Simulation summary

At the HSEsol level, Y₃Ru₂Zn₄ (C2/m) (biaxial ε_∥ = +2%, (001) plane) shows a near-Fermi-level density of states (DOS, window half-width ≈ 0.2 eV) of 0.437 states/eV per atom, a strain-induced change in total energy of 5.312 meV per atom and an average of the two in-plane principal stresses (tension taken as positive) of 2.244 GPa.

According to PET-MAD-S 1.6 (machine-learned potential), HfZrSiP (P-6m2) has a Hill shear modulus of 71.19 GPa, an isotropic Young's modulus in the Voigt–Reuss–Hill (VRH) scheme of 180.3 GPa, an elastic stiffness c11 of 185.3 GPa, an elastic stiffness c12 of 77.05 GPa, an elastic stiffness c13 of 109.2 GPa and an elastic stiffness c33 of 210.1 GPa.

According to TASK, WNbS4 (P-6m2) has a computed VBM–CBM gap of 0.00 eV.

According to SevenNet-0+D3(BJ) (machine-learned potential), BaAgAsO4 (P-42c) has a softest optical mode frequency at q = 0 (negative if unstable) of -53.20 cm-1.

According to PBEsol, LaY₃Ag₄O₄ (I4mm) has a near-Fermi-level density of states (DOS, window half-width ≈ 0.4 eV) of 0.224 states/eV per atom.

According to PET-OMat-S (machine-learned potential), NbIrCu₄ (F-43m) has an incompressibility of 190 GPa.

At the PBEsol level, Mo₄Mn₅CrCo₂ (C2/m) shows a computed VBM–CBM gap of 0.00 eV.

According to r2SCAN, CaPb₃Ge₂O₈ (C2) (uniaxial [010] strain of +0.5%) has an atomic volume of 15.3 A^3/atom.

At the rev-vdW-DF2 level, W₃NbS₆Te₂ (Imm2) shows a near-Fermi-level density of states (DOS, window half-width ≈ 0.4 eV) of 0.334 states/eV per atom.

According to r2SCAN+D3(BJ), CB₄Cl₆O (R3m) (strained +3% in shear between [0001] and [11-20]) (remark: doubtful: the result may have an error that comes from the set-up or the analysis) has a conduction-band effective mass of 2.30 mₑ.

At the HSE06 level, W3B4 (Immm) shows an atomic volume of 9.6 A^3/atom.

According to mBEEF, SrMoFeP₂ (I-4m2) (two-up, one-down spin sequence) has a near-Fermi-level density of states (DOS, window half-width ≈ 0.4 eV) of 0.459 states/eV per atom, a near-E_F spin polarization of -6.80 % and a maximum local spin moment of 2.337 Bohr magnetons.

At the SOGGA level, Ta₄FeP (P4/mcc) (biaxial ε_∥ = -2.4%, (001) plane) shows a near-Fermi-level density of states (DOS, window half-width ≈ 0.4 eV) of 0.834 states/eV per atom.

According to r2SCAN, ordered CdSn₀.₅Ge₀.₅P₁.₅As₀.₅ (P1) has an atomic volume of 24.7 A^3/atom.

According to BEEF-vdW, Bi₂CN₂O₂ (P-3m1) ((10-10) biaxial strain, ε_∥ = +2.4%, ε_⊥ = 0) has a computed VBM–CBM gap of 2.00 eV.

According to rVV10, C₆H₈N₂O₂Se (P2₁/c) has an incompressibility of 17 GPa.

At the MS1 level, CaHgGe (Pnma) shows a near-Fermi-level density of states (DOS, window half-width ≈ 0.4 eV) of 0.267 states/eV per atom.

At the HSE06 level, ordered Zr₀.₅Ti₀.₅Si₂ (P-1) (strained +4.5% in shear between [100] and [010]) shows a near-Fermi-level density of states (DOS, window half-width ≈ 0.4 eV) of 0.232 states/eV per atom.

At the optPBE-vdW level, Ag₃Cu₃Pt (Cmcm) (biaxial ε_∥ = +0.5%, (100) plane) shows an atomic volume of 15.3 A^3/atom.

According to rVV10, C₂₈H₃₀O₂S₂ (P-1) (3 GPa) (remark: doubtful: the cell isn't fully relaxed) has a hole effective mass (harmonic mean over directions) of 1.691 mₑ.

According to PET-MAD-S 1.6+D3(BJ) (machine-learned potential), C14H30Cl2N4O8 (P1) (at 1 GPa) has a softest optical mode frequency at q = 0 (negative if unstable) of 33.67 cm-1.

According to MS1, Nb₂TaMo (Fm-3m) has a near-Fermi-level density of states (DOS, window half-width ≈ 0.2 eV) of 1.063 states/eV per atom and a ⟨v_F⟩ of 6.031 10⁵ m/s.

According to r2SCAN, Ti₈AgPdZn₂ (I4/mmm) (uniaxial [001] strain of +1%) has a near-Fermi-level density of states (DOS, window half-width ≈ 0.4 eV) of 0.683 states/eV per atom, a strain-induced change in total energy of 0.270 meV per atom and a uniaxial stress (+ tensile, − compressive) of 0.597 GPa.

According to SevenNet-l3i5 (machine-learned potential), ordered Hf₁.₅Ti₀.₅CO (P-3m1) has a Hill shear modulus of 48.94 GPa, an isotropic Young's modulus in the Voigt–Reuss–Hill (VRH) scheme of 136.4 GPa, an elastic stiffness c11 of 331.5 GPa, an elastic stiffness c12 of 153.3 GPa, an elastic stiffness c13 of 146.4 GPa and an elastic stiffness c33 of 381.3 GPa.

According to vdW-DF3-opt1, K₂PdS₂ (Cmc2₁) has a computed smallest direct gap of 1.522 eV.

According to PBEsol, ordered NbVSi₂As₁.₅P₀.₅ (I4mm) has an incompressibility of 168 GPa.

At the MACE-MPA-0 (machine-learned potential) level, RuFeCoGa (F-43m) shows an incompressibility of 209 GPa.

At the HSE06+D3(BJ) level, C2H4Sb4 (Cc) (at 1.5 GPa) shows an atomic volume of 15.7 A^3/atom.

At the MACE-MPA-0 (machine-learned potential) level, In₅GaSb₆ (C222) (biaxial ε_∥ = +1%, (010) plane) shows a strain-induced change in total energy of 1.026 meV per atom and an average of the two in-plane principal stresses (tension taken as positive) of 0.467 GPa.

According to r2SCAN+rVV10, Sr₂LuIn₃O₈ (R-3m) has an atomic volume of 15.2 A^3/atom.

According to OFR2, Ti₃Fe₃CN₅ (P3m1) has a near-Fermi-level density of states (DOS, window half-width ≈ 0.4 eV) of 0.608 states/eV per atom, a near-E_F spin polarization of -45.88 % and a maximum local spin moment of 3.388 Bohr magnetons.

Measurements on ReTe2Cl12 (R-3) find a volume of 28.20 Å³/atom (diffraction). At the r2SCAN+rVV10 level, ReTe₂Cl₁₂ (P-1) shows an atomic volume of 26.8 A^3/atom.